Ba$_3$CdO (I4/mcm, #140) | r²SCAN+rVV10 | largest atomic moment 0.26 μB | magnetisation 0.00 T | size of the spin polarisation at Fermi level 0.00 % | lead of parallel spins over the best other order -28 meV per magnetic atom
ScNi$_6$Ge$_4$ (R-3m, #166) | r2SCAN (remark: the magnetic order is undecided) | largest atomic moment 0.14 μB | magnetisation 0.08 T | size of the spin polarisation at Fermi level 6 % | lead of parallel spins over the best other order 0.0 meV per magnetic atom
orthorhombic LiNiSbO₄ (Imma, #74) | r²SCAN+U | largest atomic moment 1.69 μB | magnetisation 0.00 T | lead of parallel spins over the best other order -5 meV per magnetic atom
HoFe2B2 (I4/mmm) | r2SCAN (remark: 4f moments left out) | largest atomic moment 1.77 μB | magnetisation 0.63 T | size of the spin polarisation at Fermi level 24 % | lead of parallel spins over the best other order 5 meV per magnetic atom
KNaMnO$_2$ (C2/m, #12) | r²SCAN+U | largest atomic moment 3.82 μB | magnetisation 0.00 T | lead of parallel spins over the best other order -121 meV per magnetic atom
BaV$_{13}$O$_{18}$ (P-1, #2) | r²SCAN+U | largest atomic moment 1.87 μB | magnetisation 0.00 T | lead of parallel spins over the best other order -135 meV per magnetic atom
CuV$_2$O$_6$ (copper(II) metavanadate) (P-1, #2) | r²SCANh (remark: the magnetic order is undecided) | largest atomic moment 0.72 μB | magnetisation 0.11 T | lead of parallel spins over the best other order 0.0 meV per magnetic atom [experiment: ordered moment 0.72 μB (for Cu, assuming one of two possible magnetic structures, extrapolated to 0 K, by neutron diffraction, on a powder)]
Cu$_4$MnSe$_4$ (P-43m, #215) | r2SCAN | largest atomic moment 3.77 μB | magnetisation 0.00 T | size of the spin polarisation at Fermi level 0.00 % | lead of parallel spins over the best other order -9 meV per magnetic atom
Ni4Si (Cmmm) | r2SCAN (remark: the magnetic order is undecided) | largest atomic moment 0.36 μB | magnetisation 0.21 T | size of the spin polarisation at Fermi level 47 % | lead of parallel spins over the best other order 3 meV per magnetic atom
ErMn2B6 (Immm) | r2SCAN (remark: 4f moments left out) | largest atomic moment 1.89 μB | magnetisation 0.00 T | size of the spin polarisation at Fermi level 0.00 % | lead of parallel spins over the best other order -132 meV per magnetic atom
Gd$_4$O$_4$Se$_3$ (Amm2, #38) | r2SCAN | largest atomic moment 6.86 μB | magnetisation 0.00 T | lead of parallel spins over the best other order -6 meV per magnetic atom
Ni2(TeO3)Cl2 (P21/m) | r²SCAN+U+rVV10 | largest atomic moment 1.67 μB | magnetisation 0.00 T | lead of parallel spins over the best other order -15 meV per magnetic atom
CaCo$_2$Ga$_3$ (Cmcm, #63) | r2SCAN | largest atomic moment 1.46 μB | magnetisation 0.00 T | size of the spin polarisation at Fermi level 0.00 % | lead of parallel spins over the best other order -18 meV per magnetic atom
Pd$_5$Pt$_2$ (C2/m, #12) | r²SCAN+rVV10 | largest atomic moment 0.47 μB | magnetisation 0.31 T | size of the spin polarisation at Fermi level 38 % | lead of parallel spins over the best other order 4 meV per magnetic atom
V$_2$Si$_2$O$_7$ (Fd-3m, #227) | r²SCAN+rVV10 (remark: the magnetic order is undecided) | largest atomic moment 1.56 μB | magnetisation 0.50 T | lead of parallel spins over the best other order 0.0 meV per magnetic atom
Fe$_3$Co$_4$Al (P4/mmm, #123) | r2SCAN | largest atomic moment 3.07 μB | magnetisation 1.90 T | size of the spin polarisation at Fermi level 74 % | lead of parallel spins over the best other order 250 meV per magnetic atom
double perovskite Sr$_2$GdRuO$_6$ | r2SCAN | largest atomic moment 6.82 μB | magnetisation 0.00 T | lead of parallel spins over the best other order -36 meV per magnetic atom
spinel zinc iron oxide (Fd-3m, #227) | r2SCAN | largest atomic moment 3.90 μB | magnetisation 0.00 T | lead of parallel spins over the best other order -35 meV per magnetic atom [experiment: ordered moment 4 μB (spinel, for Fe, extrapolated to 0 K); ZnFe2O4 (spinel, Fd-3m): saturation magnetisation 0.276 T (film, nanostructure, sputtered, annealed 300 C in air, nanocrystalline, cation-disordered, field in plane)]
Ta$_2$MnAl$_3$ (R-3m, #166) | r2SCAN | largest atomic moment 2.91 μB | magnetisation 0.00 T | size of the spin polarisation at Fermi level 0.00 % | lead of parallel spins over the best other order -13 meV per magnetic atom
GdMg$_2$Cu (Cmcm, #63) | r2SCAN | largest atomic moment 7.20 μB | magnetisation 0.00 T | size of the spin polarisation at Fermi level 0.00 % | lead of parallel spins over the best other order -5 meV per magnetic atom
LaMn$_4$Al$_8$ (I4/mmm, #139) | r2SCAN | largest atomic moment 2.96 μB | magnetisation 0.00 T | size of the spin polarisation at Fermi level 0.00 % | lead of parallel spins over the best other order -9 meV per magnetic atom
Li2NiO2 (P-3m1) | HSE06 (remark: the magnetic order is undecided) | largest atomic moment 1.70 μB | magnetisation 0.00 T | lead of parallel spins over the best other order -1 meV per magnetic atom
Mn$_2$GaB$_2$ (Cmmm, #65) | r2SCAN | largest atomic moment 2.81 μB | magnetisation 0.00 T | size of the spin polarisation at Fermi level 0.00 % | lead of parallel spins over the best other order -123 meV per magnetic atom
6H-perovskite LiBa$_3$Ir$_2$O$_9$ | r2SCAN (remark: the magnetic order is undecided) | largest atomic moment 0.79 μB | magnetisation 0.00 T
AgCoF6 (P-1) | r2SCAN | largest atomic moment 0.82 μB | magnetisation 0.24 T
CaCoSi$_2$O$_6$ (C2/c, #15) | r²SCAN+U | largest atomic moment 2.63 μB | magnetisation 0.00 T | lead of parallel spins over the best other order -2 meV per magnetic atom [experiment: ordered moment 3.3 μB (for Co, give or take 0.15, by neutron diffraction, on a powder)]
Sr3Fe2MoO9 (C2/m) | r2SCAN | largest atomic moment 3.80 μB | magnetisation 0.00 T | lead of parallel spins over the best other order -181 meV per magnetic atom
CoSb$_2$O$_6$ (cobalt(II) antimonate) (P-31m, #162) | r2SCAN | largest atomic moment 2.64 μB | magnetisation 0.00 T | lead of parallel spins over the best other order -10 meV per magnetic atom [experiment: CoSb2O6 (P42/mnm): ordered moment 3.3 μB (powder, for Co, neutron diffraction)]
MnGa2O4 (Imma) | r²SCAN+U | largest atomic moment 4.17 μB | magnetisation 0.00 T | lead of parallel spins over the best other order -40 meV per magnetic atom [experiment: MnGa2O4 (spinel, Fd-3m): ordered moment 3.6 μB (for Mn, Mn2+ on tetrahedral A sites, neutron diffraction)]
RbRuF6 (R-3m) | r2SCAN | largest atomic moment 1.63 μB | magnetisation 0.00 T | lead of parallel spins over the best other order -2 meV per magnetic atom
MnFe$_{14}$Ga (Cmmm, #65) | r2SCAN | largest atomic moment 3.17 μB | magnetisation 2.41 T | size of the spin polarisation at Fermi level 54 % | lead of parallel spins over the best other order 10 meV per magnetic atom
Ti$_2$VO$_6$ (P4$_2$/mnm, #136) | r²SCAN+U | largest atomic moment 0.81 μB | magnetisation 0.00 T | lead of parallel spins over the best other order -2 meV per magnetic atom